DFT results

formula & space group & system & experiment & method & volume [Å³ per atom] \\
\hline
CNTiV & P3m1 & - & - & WC & 9.2 \\
hafnium platinum silicide (HfPtSi) & Pnma & - & volume 15.91 Å³/atom (diffraction) & LDA & 15.5 \\
alpha-quartz SiO2 & P3121 & - & volume 12.56 Å³/atom (diffraction) & non-SCC DFTB (tight binding) & 12.3 \\
CuIr & P-6m2 & - & - & LDA & 12.7 \\
cubic InP & F$\bar{4}$3m & pressure: 6 GPa & InP (F-43m) at ambient pressure: volume 25.27 Å³/atom (diffraction) & GGA-PBEsol & 23.6 \\
cadmium zinc telluride (CdZn$_2$Te$_3$) & I$\bar{4}$m2 & - & - & vdW-DF-C09 & 31.0 \\
W3Nb2 & I4/mmm & - & - & SevenNet-0 (machine-learned potential) & 16.9 \\
ordered HgSe$_{0.75}$S$_{0.25}$ & P$\bar{4}$3m & - & - & WC & 28.8 \\
ordered Sr$_{1.5}$Ca$_{0.5}$ZnN$_2$ & Amm2 & - & - & GGA-PBEsol & 18.0 \\
CsCl-type AuLu & - & - & volume 21.35 Å³/atom (diffraction) & CHGNet 0.3.0 (machine-learned potential) & 22.1 \\
c-BN & - & pressure: 4 GPa & BN (F-43m) at ambient pressure: volume 5.91 Å³/atom (diffraction) & WC & 5.8 \\
BrF$_4$K & I4/mcm & - & volume 17.61 Å³/atom (diffraction) & GGA-PBEsol & 17.6 \\